First-principles data

tetragonal Sn2Co4ScGe4 (space group I-42m, #121), (100)-oriented surface, 9.7-Å-thick slab by HSE06 hybrid DFT -> work function 4.6 eV
IrRhCo2 (space group I-4m2), (100) surface, 7.2 Å film by DFT (PBEsol) -> work function 5.1 eV
TiZrHf2Te8, atomically thin sheet by r2SCAN+SOC -> work function 4.9 eV
rhombohedral Ni2CoRu (space group R-3m, #166), (10-10)-oriented surface, 5.9-Å-thick slab by optPBE-vdW -> work function 5.0 eV
monoclinic Ga2In2Mg7 (space group C2/m, #12), (100)-oriented surface, 10.3-Å-thick slab by DFT (PBEsol) -> work function 3.7 eV
tetragonal Ru2LaSiAs (space group I4mm, #107), (100)-oriented surface, 6.3-Å-thick slab by r2SCAN+SOC -> work function 4.0 eV
trigonal TaHfN2 (space group P-3m1, #164), (10-10)-oriented surface, 5.2-Å-thick slab by r2SCAN+SOC -> work function 4.3 eV
RbCo3O6, (010) film, about 13 Å thick (on the ordered crystal's own axes) by HSE06 hybrid DFT (remark: doubtful) -> work function 6.2 eV
MnGe (space group P6/mmm), (10-11) surface, 10.8 Å film by DFT-LDA -> work function 4.2 eV
Ta7Se12 (space group C2/m), sheet, 2 layers by rev-vdW-DF2 -> work function 5.4 eV
tetragonal CuNi2Zr (space group I4/mmm, #139), (100)-oriented surface, 3.8-Å-thick slab by HSE06 hybrid DFT -> work function 3.7 eV
trigonal AlCoIr2 (space group P3m1, #156), (11-20)-oriented surface, 4.1-Å-thick slab by DFT (PBEsol) -> work function 4.6 eV
orthorhombic Mo3Ti (space group Immm, #71), (010)-oriented surface, 8.8-Å-thick slab by r2SCAN meta-GGA -> work function 4.5 eV
D024 TiPt3 (space group P63/mmc), (0001) surface, 6.7 Å film by optB88-vdW -> work function 5.5 eV [observed: TiPt3 (Pm-3m): work function 5.02 eV (single crystal, (111) face, ultraviolet photoelectron spectroscopy)]
hexagonal Pd2La2SiAs (space group P-6m2, #187), (11-20)-oriented surface, 6.4-Å-thick slab by HSE06 hybrid DFT -> work function 3.5 eV
AlPdZr2, (110) thin film, slab thickness of about 11 Å by HSE06 hybrid DFT -> work function 3.9 eV